{"formula": "As1 In4 P2 Sb1", "sg": "I-42m", "xc": "MACE-MPA-0 (machine-learned potential)", "C44 [GPa]": 30.14, "largest normal-mode wavenumber at the simulation cell's Brillouin-zone center [cm⁻¹]": 289.8, "mixing enthalpy with respect to I-42m In4P3Sb and I-42m In4As3Sb [meV/atom]": 4.411, "Poisson's ratio νH in the Hill approximation": 0.326, "calculated Vickers hardness (empirical relation) [GPa]": 3.245, "aggregate compressional wave velocity VP [km s⁻¹]": 4.058}
{"formula": "D019 Mg3Sn", "xc": "PET-MAD-S 1.6 (machine-learned potential)", "C44 [GPa]": 13.23, "Poisson's ratio νH in the Hill approximation": 0.341, "aggregate compressional wave velocity VP [km s⁻¹]": 4.412, "speed of sound (shear waves, polycrystal) [km s⁻¹]": 2.170, "elastic-constant Debye temperature TD [K]": 257.8}
{"formula": "O4 Ti1 V1", "sg": "P-421m", "xc": "SevenNet-l3i5 (machine-learned potential)", "C44 [GPa]": 69.90}
{"formula": "Ge1 Si1 W1", "sg": "P4/mmm", "xc": "MACE-MPA-0 (machine-learned potential)", "C44 [GPa]": 135.7}
{"formula": "InAl4GaAs6", "sg": "P3m1", "xc": "PET-MAD-S 1.6+D3(BJ) (machine-learned potential)", "C44 [GPa]": 29.68, "largest normal-mode wavenumber at the simulation cell's Brillouin-zone center [cm⁻¹]": 392.0, "mixing enthalpy with respect to P3m1 InGa5As6 and P3m1 InAl5As6 [meV/atom]": 0.375}
{"formula": "Cs1 Ga9 Rb2", "sg": "I-4m2", "xc": "PET-OMat-S (machine-learned potential)", "C44 [GPa]": 21.01, "largest normal-mode wavenumber at the simulation cell's Brillouin-zone center [cm⁻¹]": 231.7, "mixing enthalpy with respect to I-4m2 RbGa3 and I-4m2 CsGa3 [meV/atom]": 3.116, "Poisson's ratio νH in the Hill approximation": 0.217, "aggregate compressional wave velocity VP [km s⁻¹]": 3.378, "speed of sound (shear waves, polycrystal) [km s⁻¹]": 2.031}
{"formula": "anatase-type SnO2", "sg": "I41/amd", "xc": "PBE", "C44 [GPa]": 39.03, "Poisson's ratio νH in the Hill approximation": 0.343, "aggregate compressional wave velocity VP [km s⁻¹]": 5.900, "speed of sound (shear waves, polycrystal) [km s⁻¹]": 2.886, "elastic-constant Debye temperature TD [K]": 398.7, "expt.": "SnO2 (P42/mnm): Poisson's ratio = 0.29 (single crystal, Voigt-Reuss-Hill average of ultrasonic elastic constants), Debye temperature = 570 K; SnO2 (rutile, P42/mnm): longitudinal speed of sound = 6.91 km/s (polycrystal), transverse speed of sound = 3.84 km/s"}
{"formula": "Al4 P2 S3", "sg": "P-6m2", "xc": "PBE", "C44 [GPa]": 7.43}
{"formula": "C4 Mo1 Si3", "sg": "P3m1", "xc": "MACE-MPA-0 (machine-learned potential)", "C44 [GPa]": 95.88, "Poisson's ratio νH in the Hill approximation": 0.245, "aggregate compressional wave velocity VP [km s⁻¹]": 8.960, "speed of sound (shear waves, polycrystal) [km s⁻¹]": 5.207, "elastic-constant Debye temperature TD [K]": 773.2}
{"formula": "Ga1 In3 Se4", "sg": "P3m1", "xc": "PET-OMat-S+D3(BJ) (machine-learned potential)", "C44 [GPa]": 7.16, "Poisson's ratio νH in the Hill approximation": 0.292}
{"formula": "GeSi3", "sg": "P3m1", "xc": "PBEsol", "C44 [GPa]": 45.91, "Poisson's ratio νH in the Hill approximation": 0.226, "aggregate compressional wave velocity VP [km s⁻¹]": 7.249, "speed of sound (shear waves, polycrystal) [km s⁻¹]": 4.312, "elastic-constant Debye temperature TD [K]": 518.5}
{"formula": "Ga1 In1 Sb2", "sg": "P3m1", "xc": "PET-MAD-S 1.6+D3(BJ) (machine-learned potential)", "C44 [GPa]": 20.24, "Poisson's ratio νH in the Hill approximation": 0.273, "calculated Vickers hardness (empirical relation) [GPa]": 3.725, "aggregate compressional wave velocity VP [km s⁻¹]": 3.740, "speed of sound (shear waves, polycrystal) [km s⁻¹]": 2.089, "elastic-constant Debye temperature TD [K]": 219.4}